tetragonal Li3UO4 (I4/mmm) (+3% axial strain along [100] at fixed cross-section) was studied in PET-OMat-S (machine-learned potential), where its wavenumber of the lowest-lying optical phonon at the Brillouin zone centre (negative if imaginary) equals 103.8 cm^-1. Within HISS, rhombohedral Ti5Si (R32) is found to have an electronic DOS in a window of about ±0.2 eV centered on the Fermi energy of 0.423 states/eV per atom. Within optB88-vdW, orthorhombic Ca4Cu4As2BiSb (Imm2) is found to have an electronic DOS in a window of about ±0.4 eV centered on the Fermi energy of 0.166 states/eV per atom. rhombohedral InBiO3 (R-3) (external pressure of 2 GPa) was studied in PBEsol, where its ε(0) equals 25. Measurements on InBiO3 (Pnma) find a static permittivity of 45 (film, impedance analyser). Within rVV10, α-SnO (P4/nmm) (remark: without LO-TO splitting) is found to have a maximum zone-center phonon frequency (no LO-TO splitting) of 429 cm^-1. Within r2SCAN+D3(BJ)-ATM, orthorhombic Na3VS2Se2 (Cmm2) is found to have a mean atomic volume of 40 Å³ per atom. trigonal C2GeSi (P3m1) was studied in r2SCAN, where its formation energy equals 0.7 eV/atom. Within LDA, tetragonal Sr2LuAgF8 (I4/mmm) (remark: doubtful) is found to have a hole conductivity effective mass (directional harmonic mean) of 6.849 m_0. tetragonal SrGaAlSe4 (P4/nbm) was studied in PBEsol+D3, where its formation energy equals -1.2 eV/atom. Within PET-MAD-S 1.6+D3(BJ) (machine-learned potential), trigonal Sc3Al2GaN6 (P3m1) is found to have a mean atomic volume of 12 Å³ per atom. Within HSE06, hexagonal CaBi (P63/mmc) (-0.8% equibiaxial strain in (0001)) (remark: doubtful) is found to have a strain energy of 1.297 meV atom⁻¹. HfSiO4 (I41/amd) (+3% biaxial strain in the (001) plane) was studied in SCAN0, where its calculated energy band gap equals 7.9 eV. In experiments on unstrained HfSiO4 (amorphous), the band gap is 6.0 eV. Within HSE06, orthorhombic Zr2TiPd2In3 (Amm2) (remark: doubtful: the cell isn't fully relaxed) is found to have a net spin moment of 0.2 Bohr magnetons per atom. tetragonal ZrGa2Si (P4/mmm) was studied in PBEsol (remark: doubtful), where its mean Fermi velocity ⟨vF⟩ equals 5.471 10⁵ m/s. monoclinic Mg2CdSc6In3 (C2/m) was studied in r2SCAN-L, where its mean atomic volume equals 22 Å³ per atom. monoclinic Bi3SbO2S4 (Cm) was studied in PBEsol, where its mean atomic volume equals 22 Å³ per atom. Within N12, tetragonal indium orthophosphate (I-4) is found to have a mean atomic volume of 18 Å³ per atom. Experiment gives InPO4 (Cmcm) a volume of 11.75 Å³/atom (diffraction). monoclinic Fr2Li3I4Br (C2/m) was studied in PET-MAD-S 1.6+D3(BJ) (machine-learned potential), where its arithmetic mean of the Voigt and Reuss shear moduli equals 7.83 GPa, its modulus of elasticity (Hill average) equals 19.95 GPa, its ω_max(Γ) of the simulation cell equals 312.2 cm^-1, its alloy formation enthalpy from the C2/m parent compounds Fr2Li3I5 and Fr2Li3Br5 equals -7.163 meV atom⁻¹, its ν (Hill average) equals 0.273 and its polycrystalline P-wave velocity equals 2.304 km s⁻¹. Within r2SCAN, cubic Li2AuGa (F-43m) is found to have a resistivity ρ at 300 K of 9 micro-ohm cm. Hf2TaNbGe2 (P-4m2) was studied in PET-MAD-S 1.6 (machine-learned potential), where its mean atomic volume equals 18 Å³ per atom. tetragonal TaPt4 (I4/m) was studied in SevenNet-l3i5 (machine-learned potential), where its C44 equals 69.69 GPa, its ν (Hill average) equals 0.391, its polycrystalline P-wave velocity equals 4.108 km s⁻¹, its speed of sound (shear waves, polycrystal) equals 1.739 km s⁻¹ and its θD^el equals 232.8 K. tetragonal CoNiIn2 (P4/mmm) was studied in r2SCAN, where its formation energy equals 0.0 eV/atom. tetragonal Sc2CoPd (P4/mmm) was studied in PBEsol, where its electronic DOS in a window of about ±0.2 eV centered on the Fermi energy equals 0.559 states/eV per atom, its mean Fermi velocity ⟨vF⟩ equals 5.172 10⁵ m/s, its near-EF spin polarization equals 6.75 % and its largest on-site spin moment equals 0.663 μ_B. Within HSE06, ScInAl2N4 (P2/m) (+1% biaxial strain in the (001) plane) is found to have a calculated energy band gap of 3.1 eV.